## ZnBeSi$_2$As$_4$ (I$\bar{4}$)
r²SCAN results
density: 4.427 g/cm³
mean distance to the nearest neighbour: 2.319 Å
lattice constant a: 5.464 Å
lattice constant c: 10.81 Å
mean distance from the Zn site to its 4 nearest neighbours: 2.424 Å

## BaMnSn (P4/nmm)
r²SCAN results
density: 5.513 g/cm³
mean distance to the nearest neighbour: 3.101 Å
lattice constant a: 4.824 Å
lattice constant c: 8.052 Å
mean distance from the Ba site to its 9 nearest neighbours: 3.592 Å

## K$_2$H$_2$S (C2/c)
HSE results
density: 1.788 g/cm³
mean distance to the nearest neighbour: 2.151 Å
lattice constant a: 9.286 Å
lattice constant b: 5.249 Å
lattice constant c: 9.165 Å
β of the conventional cell: 111.0 °

## CdCrF$_6$ (R$\bar{3}$)
r²SCAN results
density: 4.341 g/cm³
mean distance to the nearest neighbour: 1.876 Å
lattice constant a: 5.118 Å
lattice constant c: 14.08 Å
mean distance from the Cd site to its 6 nearest neighbours: 2.229 Å
measured: a = 5.14, c = 14.075 Å

## ZrNiP (P6$_3$/mmc)
r²SCAN results
density: 6.801 g/cm³
mean distance to the nearest neighbour: 2.378 Å
lattice constant a: 3.729 Å
lattice constant c: 7.336 Å
mean distance from the Zr site to its 12 nearest neighbours: 2.828 Å

## NbNi$_2$Si$_2$ (I4/mmm)
r²SCAN results
density: 6.934 g/cm³
mean distance to the nearest neighbour: 2.342 Å
lattice constant a: 3.587 Å
lattice constant c: 9.917 Å
mean distance from the Nb site to its 16 nearest neighbours: 2.923 Å

## Fe2AlGa3O8 (R-3m)
GGA-PBEsol results
remark: not the ground state
density: 5.501 g/cm³
mean distance to the nearest neighbour: 1.956 Å
lattice constant a: 5.899 Å
lattice constant c: 14.30 Å
mean distance from the Fe site to its 4 nearest neighbours: 1.979 Å

## Y$_2$AgSi (Fm$\bar{3}$m)
r²SCAN results
density: 5.758 g/cm³
mean distance to the nearest neighbour: 3.086 Å
lattice constant a: 7.126 Å
mean distance from the Y site to its 8 nearest neighbours: 3.086 Å

## HfWTi$_2$C$_4$ (R3m)
r²SCAN results
density: 9.784 g/cm³
mean distance to the nearest neighbour: 2.191 Å
lattice constant a: 3.120 Å
lattice constant c: 30.57 Å
mean distance from the Hf site to its 6 nearest neighbours: 2.267 Å

## Cr$_3$Si (trichromium silicide) (Fm$\bar{3}$m), +1.6% uniaxial strain along [001]
r²SCAN results
remark: doubtful
density: 6.291 g/cm³
mean distance to the nearest neighbour: 2.508 Å
shortest distance from Si to its first shell of neighbours: 2.508 Å
longest distance from Si to its first shell of neighbours: 2.508 Å
mean transverse strain: -0.405 %
measured: unstrained Cr3Si (A15, Pm-3n): density 6.52 g/cm³ (pycnometric)

## CSi$_3$ (Cm)
r²SCAN results
density: 2.750 g/cm³
mean distance to the nearest neighbour: 2.017 Å
lattice constant a: 11.35 Å
lattice constant b: 3.409 Å
lattice constant c: 6.101 Å
β of the conventional cell: 99.89 °

## In$_2$NiCu (P4/mmm)
r²SCAN results
density: 9.237 g/cm³
mean distance to the nearest neighbour: 2.724 Å
lattice constant a: 3.180 Å
lattice constant c: 6.257 Å
mean distance from the In site to its 14 nearest neighbours: 2.921 Å